Calculated properties

## AuCrNa4O5 [#63]
r2SCAN results
total magnetic moment per atom: 0.27 Bohr magnetons per atom

## Zr2N2S [P63/mmc]
PET-OMAD-S (machine-learned potential) results
mean atomic volume: 14.2 Å³ per atom
experiment: volume 14.47 Å³/atom (diffraction)